DFT results

PdIn in Pm-3m, -0.8% uniaxial strain along [110] / HSE06 hybrid DFT / computed E_gap 0.00 eV; vs measured: unstrained PdIn (B2, Pm-3m): band gap 0 eV (a metal, no gap)
RuPd5 in P-62m, -1.5% uniaxial strain along [11-20] / r2SCAN+rVV10 / computed E_gap 0.00 eV
NaIH6 in R-3m / HSE06 hybrid DFT / computed E_gap 1.04 eV
Al2Ga2N3As in P3m1, ε_biax = +3% in the (0001) plane / HSE06 hybrid DFT / computed E_gap 0.00 eV
K3H3BrCl2I3 in P1 / PBE0 / computed E_gap 5.72 eV
AlCr6Ge in Pm-3 / r2SCAN+rVV10 / computed E_gap 0.00 eV
InAlS2 in C2/c, on the lattice of InAlSe2 / HISS / computed E_gap 1.48 eV
alpha-Ti, ε_biax = +0.5% in the (10-10) plane / HSE06 hybrid DFT / computed E_gap 0.00 eV; vs measured: unstrained Ti (P63/mmc): band gap 0 eV (a metal, no gap)
1T-NbTe2, P = 1 GPa / HSE06+D3(BJ) / computed E_gap 0.00 eV; vs measured: NbTe2 (phase not stated) at ambient pressure: band gap 0 eV (metallic, no gap)
wurtzite GaN in P63mc / DFT-LDA / computed E_gap 2.09 eV; vs measured: band gap 3.4 eV (wurtzite, at Γ)
3R-TaS2 in R3m, -1% biaxial strain in the (0001) plane / rVV10 / computed E_gap 0.00 eV
Ba2Au3Ge in Pmm2 / HSE06 hybrid DFT / computed E_gap 0.00 eV
MgGeN2 in Cm / HSE06 hybrid DFT / computed E_gap 2.77 eV; vs measured: MgGeN2 (Pna21): band gap 4.28 eV (film, optical transmittance)
La4PAsSb2 in P2/m / HSE06 hybrid DFT / computed E_gap 0.00 eV
Rh5Mg in R32, +2.4% (0001) biaxial strain, out-of-plane dimension fixed / HSE06 hybrid DFT / computed E_gap 0.00 eV
InAg2Au in I4/mmm / r2SCAN+rVV10 / computed E_gap 0.00 eV
AgAu2CuCs4 in Pmm2 / HSE06 hybrid DFT / computed E_gap 0.00 eV
Ga3AlCa6As8 in P1 / SCAN / computed E_gap 0.99 eV
Zn3MoN4 in I-42m / HISS / computed E_gap 3.48 eV
CaH4O2BrCl in Cm / SOGGA11-X / computed E_gap 7.68 eV
palmierite-type V2Sr3O8 / DFT-LDA / computed E_gap 3.62 eV; vs measured: optical gap 3.75 eV (powder, diffuse reflectance edge)
Hg4Zn4Se3S5 in P1 / HSE06 hybrid DFT / computed E_gap 1.39 eV
L21 VGaFe2, -2.25% (001) biaxial strain, out-of-plane dimension fixed / HSE06 hybrid DFT (remark: doubtful) / computed E_gap 1.03 eV
MgB2SiO6 in R-3 / WC / computed E_gap 5.71 eV